TaMo4 (I4/mmm); r²SCAN; volume: 16.1 Å³ per atom
ThMn12-type YFe12; r²SCAN; volume: 13.2 Å³ per atom
CeNdAl2O6 (R32); r2SCAN+U; volume: 10.7 Å³ per atom
PrCuGeH (P-3m1); r²SCAN; volume: 16.3 Å³ per atom
Ba6Ca2ZnSe3O18 (P-3m1); HSE; volume: 13.3 Å³ per atom
A15 Ta; r2SCAN+rVV10; volume: 18.3 Å³ per atom [measured: Ta (P-421m): volume 18.41 Å³/atom (diffraction)]
NiCu5Al4 (R-3m); r²SCAN; volume: 12.3 Å³ per atom
BaBi4Ti4O15 (Cm); r²SCAN; volume: 13.2 Å³ per atom